ZnGeN2 (P-6m2) by SCAN => DOS near EF (about ±0.2 eV) 0.217 states/eV per atom, Fermi velocity averaged over the Fermi surface 2.953 10⁵ m/s
SrNbNi2Ga2 (Imm2), at 0.5 GPa by DFT (r2SCAN) => volume 17.8 Å³ per atom
PtNi3SiGe3 (Pm), on the lattice of CoNi3SiGe3 by DFT-PBEsol => calculated energy band gap 0.00 eV
Cu2PdSn (Fm-3m) by DFT (LDA) => enthalpy of formation -0.12 eV per atom
niobium vanadium nitride (NbVN2) (P3m1), +1% [1-100] uniaxial strain by vdW-DF-cx => Fermi velocity averaged over the Fermi surface 2.665 10⁵ m/s
CuMnO2 (P-1) by SevenNet-0 (machine-learned potential) => volume 12.2 Å³ per atom; vs experimental value: CuMnO2 (C2/m): volume = 11.38 Å³/atom (diffraction)
BC8 Ge, under 4 GPa by DFT-PBE => calculated energy band gap 0.00 eV
rock-salt CaSe (Fm-3m) by DFT (r2SCAN) (remark: without LO-TO splitting) => top zone-centre optical mode 181 1/cm; vs experimental value: highest zone-centre phonon = 168 cm⁻¹ (single crystal, infrared reflection)